Simulation summary

According to PBE, Li2AuPtCd4 [R3m, rhombohedral] has a density of 9.732 g/cm³, a mean distance to the nearest neighbour of 2.779 Å, a lattice constant a of 4.697 Å, a lattice constant c of 22.92 Å and a mean distance from the Pt site to its 14 nearest neighbours of 3.060 Å. According to PET-OMat-S (machine-learned potential), AlNbO4 [Cmmm, orthorhombic] (-1% biaxial strain in the (001) plane) has a volume of 10.6 Å³/atom. At the MACE-MPA-0 (machine-learned potential) level, Al6NP2As3 [P3m1, trigonal] shows an elastic constant C44 of 34.92 GPa, a Poisson's ratio (Hill average) of 0.354, a Vickers hardness (empirical estimate) of 4.171 GPa, a longitudinal speed of sound in a polycrystal of 6.226 km/s, a transverse speed of sound in a polycrystal of 2.962 km/s and an elastic Debye temperature of 363.4 K. At the PBEsol+D3(BJ) level, monoclinic Cu2SnS3 (remark: doubtful: it includes the strain energy of another functional's geometry) shows an energy of formation of -0.42 eV/atom. When it is measured, the formation enthalpy is -263.8 kJ/mol (powder, measured enthalpy of 2CuS + SnS reaction).